Formula; Symmetry; measured; Method; Remark; Magnetic moment [μB/atom]
orthorhombic Zr8Cr8Ag7TlS32; Fmm2; -; DFT-r2SCAN; -; 0.00
CdI2-type germanium diiodide; P-3m1; -; r2SCAN+rVV10; -; 0.00
rhombohedral Al30Mg23; R-3; -; DFT-r2SCAN; -; 0.00
triclinic W7PtSe16; P1; -; r2SCAN+rVV10; -; 0.00
monoclinic MgAg2SiSe3S; Cm; -; DFT-r2SCAN; -; 0.00
Ag8Rh7AsS16; Cm; -; r2SCANh; -; 0.00
CdZn2O3; Cc; -; DFT-HSE06; -; 0.00
tetragonal W2Ta3; I4/mmm; -; r2SCAN+rVV10; -; 0.00
monoclinic Ga2ZnGe3Te2; C2; -; DFT-r2SCAN; -; 0.00
AgHg2AlSe4; I-42m; -; HSE06+D3; -; 0.00
rhombohedral Ag2GeTeO6; R3; -; DFT-HSE06; -; 0.00
cubic Ga7Ca6O16; I-43d; -; DFT-r2SCAN; -; 0.00
triclinic Pd2Ni13; P-1; -; DFT-r2SCAN; -; 0.68
triclinic Ga8Ag16B8TeSe31; P1; -; DFT-HSE06; -; 0.00
tetragonal RhZrLa; I4/mmm; -; r2SCAN+rVV10; -; 0.00
tetragonal GaMgSrLiS4; I-4; -; DFT-r2SCAN; -; 0.00
parkerite-type Bi2Rh3Se2; -; -; DFT-r2SCAN; -; 0.00
Hf2SnO6; C2/m; -; r2SCAN+U; -; 0.00
monoclinic Ti3Sr2O8; C2/m; -; DFT-HSE06; -; 0.00
orthorhombic V2HfO6; Pbcn; -; DFT-HSE06; the magnetic order is undecided; 0.22
orthorhombic PbZr4C2; Cmcm; -; DFT-r2SCAN; -; 0.00
tetragonal CuFe; P4/mmm; CuFe (alloy, Fm-3m): saturation moment per atom = 1.162 μB (0 K, saturation magnetization); DFT-r2SCAN; -; 1.45
In24CrAs7Te24; Cm; -; r2SCAN+rVV10; -; 0.00
tetragonal Cd2HgMgS4; I-42m; -; r2SCAN+rVV10; -; 0.00